First-principles data

## Mn₂MoNiO₆ (R3)
r²SCAN+U results
volume: 11 Å^3/atom

## BeF₅Sb (P-1)
r²SCAN+rVV10 results
formation energy per atom: -2.9 eV per atom

## BeF₄Li₂ (Fd-3m)
HSE06 results
theoretical minimum direct energy gap: 11.54 eV

## Al₃BrGe₃Na₄O₁₂ (P-43n)
r²SCAN results
volume: 16 Å^3/atom
observed: volume = 16.35 Å³/atom (diffraction)

## B₂CNp (R-3m)
PBE results
net spin moment: 0.0 μB/atom

## ordered Zr₀.₅Ti₀.₅H₂ (P4/mmm)
r²SCAN results
mass density: 4.85 g/cm³
energy above the convex hull of competing phases: 20 meV/atom
cohesive energy (E_coh): 3.85 eV per atom
density of states at the Fermi level: 0.25 per eV per atom

## NiPSb (Cc)
r²SCAN results
mass density: 6.19 g/cm³
energy above the convex hull of competing phases: 169 meV/atom
cohesive energy (E_coh): 3.68 eV per atom

## BrF₂IPb₂ (P4mm)
r²SCAN+rVV10 results
formation energy per atom: -1.8 eV per atom

## SrFeNiAs2 (I-4m2)
r²SCAN results
formation energy per atom: -0.7 eV per atom

## Nb₃Sn₂Ti₃ (R32)
PBE results
formation energy per atom: -0.2 eV per atom

## LaMn3V4O12 (C2/m)
PBE+U results
mass density: 5.34 g/cm³
density of states at the Fermi level: 0.06 per eV per atom

## O₂RbV (I-42d)
r²SCAN+U+rVV10 results
formation energy per atom: -2.1 eV per atom

## LaMgPd (P-62m)
PBE results
G: 21 GPa
Young's modulus E: 57 GPa

## elpasolite F₆NaRb₂Y (Fm-3m)
r²SCAN+rVV10 results
mass density: 3.91 g/cm³
energy above the convex hull of competing phases: 7 meV/atom
cohesive energy (E_coh): 4.87 eV per atom

## As₂CsCuMn₂ (P4/nmm)
r²SCAN+rVV10 results
mass density: 5.73 g/cm³
energy above the convex hull of competing phases: 83 meV/atom
cohesive energy (E_coh): 3.42 eV per atom

## As₂PtY₂ (P6₃/mmc)
r²SCAN results
volume: 22 Å^3/atom